Compound	Space group	Case	Functional	Remark	Result	experiment
SrF2	Pnma	+2.4% shear strain between [001] and [010]	LDA	-	computed min. direct gap 6.592 eV	-
Ga<sub>2</sub>AlP<sub>2</sub>As	P3m1, #156	-	WC	-	computed energy band gap 1.16 eV	-
Bi<sub>2</sub>RuFeO<sub>6</sub>	Pmm2, #25	-	PBEsol	doubtful	E<sub>form</sub> -1.05 eV per atom	-
lead(II) oxide	-	two-dimensional (2D) nanosheet, +1.5% biaxial strain in its plane	LDA	-	hole eff. mass (directional harmonic avg.) 1.562 m_0	-
BaSrTi2O6	Fm-3m	-2% biaxial strain in the (111) plane	rigid-ion Morse (force field)	-	strain energy per atom 12.41 meV/atom; mean in-plane stress (negative in compression) -8.271 GPa	-
SnGeSi<sub>2</sub>O<sub>8</sub>	Imm2, #44	+2% biaxial strain in the (010) plane	BLYP	-	average electron effective mass 0.29 m_0	-
indium phosphide	-	-1% biaxial strain in the (001) plane	PBE	-	average electron effective mass 0.04 m_0	unstrained InP (zincblende, F-43m): electron mass = 0.077 m_e (300 K)
Fe<sub>2</sub>Ni	P-3m1, #164	-2.4% biaxial strain in the (0001) plane	CHGNet 0.3.0 (machine-learned potential)	-	mean atomic volume 11.0 Å³ per atom	-
NbWTaSi<sub>6</sub>	Fmm2, #42	-	MACE-MPA-0 (machine-learned potential)	-	E<sub>form</sub> -0.43 eV per atom	-
Ca2MgH4Bi2O10	P-1	-	LDA	doubtful: it includes the strain energy of another functional's geometry	E<sub>form</sub> -1.85 eV per atom	-
Pt2GeSi	P21/c	-	r2SCAN	-	computed energy band gap 0.00 eV	-
zircon (ZrSiO<sub>4</sub>)	-	+1.5% biaxial strain in the (100) plane	PBE	-	hole eff. mass (directional harmonic avg.) 2.439 m_0; strain energy per atom 7.281 meV/atom; mean in-plane stress (negative in compression) 6.851 GPa	-
La<sub>4</sub>Fe<sub>3</sub>O<sub>10</sub>	I4/mmm, #139	-	r2SCAN	doubtful: it includes the strain energy of another functional's geometry	E<sub>form</sub> -2.82 eV per atom	-
ordered Sc<sub>0.5</sub>Al<sub>0.5</sub>N	P-6m2, #187	-	MACE-MPA-0 (machine-learned potential)	-	mean atomic volume 11.7 Å³ per atom	-
Ti5Nb	Pmmm	-	PET-MAD-S 1.6 (machine-learned potential)	doubtful: it relaxed to a cell whose proportions differ from the given one's by over 8%	E<sub>form</sub> 0.08 eV per atom	-
TiRuO<sub>3</sub>	R3c, #161	-1% uniaxial strain along [0001]	MACE-MPA-0 (machine-learned potential)	-	mean atomic volume 10.4 Å³ per atom	-
AgCu<sub>2</sub>Sn	F-43m, #216	-	PBE	-	density of states within about 0.2 eV of the Fermi energy 0.233 states/eV per atom; mean magnitude of the group velocity on the Fermi surface 11.38 10⁵ m/s	-
ordered W<sub>0.5</sub>Mo<sub>0.5</sub>S<sub>2</sub>	P-6m2, #187	-	B3LYP	-	computed energy band gap 1.82 eV	W0.5Mo0.5S2 (alloy, P63/mmc): band gap = 1.4 eV (photoluminescence at ambient conditions)
Ti<sub>2</sub>CN	P4/mmm, #123	+0.8% uniaxial strain along [100]	PBEsol	without LO-TO splitting	maximum zone-center phonon frequency (no LO-TO splitting) 616 1/cm	-
Ti<sub>2</sub>Pt<sub>2</sub>GeSi	R3m, #160	+2% biaxial strain in the (11-20) plane	PBEsol	doubtful	average electron effective mass 0.52 m_0	-
tau-Hf<sub>2</sub>Co<sub>21</sub>B<sub>6</sub>	-	-	PBE	-	calculated density 9.332 g/cm3; average nearest-neighbor distance 2.132 Å; a 10.57 Å; mean distance between the hafnium site and the 4 closest atoms 2.485 Å	a = 10.574 Å (Cr23C6 type (tau))
BiAlSe<sub>3</sub>	R3c, #161	-	HSE06@PBE	-	computed min. direct gap 1.781 eV	-
zirconium cobalt hydride	Cmcm, #63	+1.5% biaxial strain in the (001) plane	PBE	-	density of states within about 0.2 eV of the Fermi energy 0.386 states/eV per atom; DOS spin polarization near E<sub>F</sub> 5.46 %; largest local magnetic moment (spin contribution) 0.628 μ_B; strain energy per atom 2.581 meV/atom; mean in-plane stress (negative in compression) 3.630 GPa	-
zirconium pentatelluride	Cmcm, #63	-	PBE+D3(BJ)	-	shear modulus (VRH average) 11.83 GPa; Young's modulus E in the Hill approximation 30.92 GPa; ν (Hill average) 0.307	Young's modulus = 110 GPa (orthorhombic, single crystal, 298 K, approximate value, flexural mode, vibrating reed)
ordered Cd<sub>0.5</sub>Zn<sub>0.5</sub>Te	P3m1, #156	-3% uniaxial strain along [11-20]	MACE-MPA-0 (machine-learned potential)	-	mean atomic volume 32.8 Å³ per atom	-
ZrNbCN	P4/mmm, #123	+1% biaxial strain in the (001) plane	PBE	-	mean atomic volume 12.0 Å³ per atom	-
TiMoP	Pmn21	-	PBEsol	-	computed energy band gap 0.00 eV	-
MnAs<sub>2</sub>O<sub>6</sub>	P-31m, #162	-	PBE	-	shear modulus (VRH average) 62.90 GPa; Young's modulus E in the Hill approximation 163.4 GPa; C11 314.2 GPa; C12 134.4 GPa; C13 62.19 GPa; C33 164.0 GPa	-
Al4GaInAs6	C222, no. 21	-1.2% biaxial strain in the (001) plane	r2SCAN	-	mean atomic volume 23.4 Å³ per atom	-
Zr3SiO8	R-3m	-	PBEsol	-	mean atomic volume 10.1 Å³ per atom	-
MgCdZn<sub>6</sub>S<sub>8</sub>	P-42m, #111	-	PBE+D3(BJ)	-	hole eff. mass (directional harmonic avg.) 0.417 m_0	-
body-centered tetragonal zinc oxide	-	-0.5% biaxial strain in the (001) plane	PBE	-	a 5.594 Å; c-axis length 3.303 Å; calculated density 5.228 g/cm3; average nearest-neighbor distance 1.969 Å; shortest Zn nearest-neighbour distance 1.969 Å; longest Zn–X distance (X = first-shell neighbor) 2.039 Å	unstrained ZnO (P63mc): density = 5.6 g/cm³ (pigment)